Crystal, Space group, System, observed, Method, Remark, Result
AsPdRh, #189, "uniaxial ε_[0001] = +2%, ε_⊥ = 0", -, r2SCAN-L, -, "near-Fermi-level density of states (DOS, window half-width ≈ 0.2 eV) 0.292 states/eV per atom"
C3H12GaN, #160, -, "volume = 9.78 Å³/atom (150 K, diffraction)", PET-OMAD-S+D3(BJ) (machine-learned potential), -, volume per atom 8.8 A^3/atom
CSi5, #155, (0001) in-plane biaxial strain of +1%, -, PBEsol0, -, computed band-gap energy 1.45 eV
GeSbZn, #164, -, -, PBEsol, -, formation enthalpy 0.12 eV/atom
CuNiRh4W2, #129, -, -, BEEF-vdW, doubtful: it includes the strain energy of another functional's geometry, formation enthalpy -0.14 eV/atom
Sc2SO5, P1, at 5 GPa, -, PBEsol, -, volume per atom 11.4 A^3/atom
In7P4As3, R3m, R3m order with 14% unlike pairs, -, revPBE0, -, computed band-gap energy 1.48 eV
MnRu3Al2, P4/mmm, -, -, PBEsol+DMFT, not the ground state, largest paramagnetic-state d-shell local moment at long times 2.584 Bohr magnetons; largest instantaneous d-shell magnetic moment 2.996 Bohr magnetons
Cd4MgSSe4, #160, -, -, PET-OMat-S (machine-learned potential), without LO-TO splitting, top zone-centre optical mode 293 cm⁻¹
ZrSn2PtSe8, P2/m, at 1 GPa, -, BEEF-vdW, -, volume per atom 26.3 A^3/atom
Co6Cu2IrRu6, #8, "uniaxial ε_[001] = +1.6%, ε_⊥ = 0", -, HSE06, not the ground state, computed band-gap energy 0.00 eV
Cd4SSe2Te, #115, -1% [001] uniaxial strain, -, HSE06, -, lattice constant a 4.403 Å; c 12.17 Å; ρ 5.399 g/cc; ⟨d_NN⟩ 2.651 Å; shortest Cd–neighbor distance in the first coordination shell 2.581 Å; longest Cd bond length in the first coordination shell 2.801 Å